First-principles data

| compound | symmetry | case | theory | remark | volume per atom [Å3/atom] | measured |
|---|---|---|---|---|---|---|
| Nb2O5 | C2/m, #12 | ε_[100] = +0.8%, uniaxial | SOGGA11 | doubtful: it relaxed to a cell whose proportions differ from the given one's by over 8% | 18 | unstrained Nb2O5 (C2/m): volume 14.64 Å³/atom (diffraction) |
| orthorhombic tridymite (SiO2) | C222_1, #20 | at 4.5 gigapascals | r2SCAN+D3(BJ) | - | 12 | SiO2 (C2221) at ambient pressure: volume 15.08 Å³/atom (diffraction) |